Computed values

Task: estimate the r2SCAN meta-GGA result for tetragonal Er1 H2 Lu1 O2 (space group P-4m2, #115) (remark: 4f levels left out).
Answer: calculated least direct gap 4.47 eV

Task: estimate the HSE06 hybrid DFT result for CsBaGaSnTe4 (space group P21/c).
Answer: calculated least direct gap 2.34 eV

Task: estimate the HSE06 hybrid DFT result for tetragonal Ir1 Tl2 Zn1 (space group P42/mnm, #136).
Answer: calculated least direct gap 0.49 eV

Q: What does r2SCANh give for monoclinic F3 Na1 O1 Ti1 (space group P21/c, #14)?
A: The calculated least direct gap is 4.12 eV, the density is 3.14 g/cm³ and the energy above competing phases is 36 meV/atom.

Q: What does r2SCAN+rVV10 give for CsSnSb (space group P63mc)?
A: The calculated least direct gap is 0.50 eV.

Task: estimate the HSE06 hybrid DFT result for CsIO3 (space group R3m).
Answer: calculated least direct gap 4.11 eV and calculated band gap with spin-orbit coupling 3.89 eV
When CsIO3 (R3m) is measured, the band gap is 4.2 eV (powder).

Task: estimate the r2SCAN+rVV10 result for KSbS2 (space group C2/c).
Answer: calculated least direct gap 1.51 eV

Task: estimate the HSE06 hybrid DFT result for orthorhombic As1 In1 Se1 (space group Pnma, #62).
Answer: calculated least direct gap 1.21 eV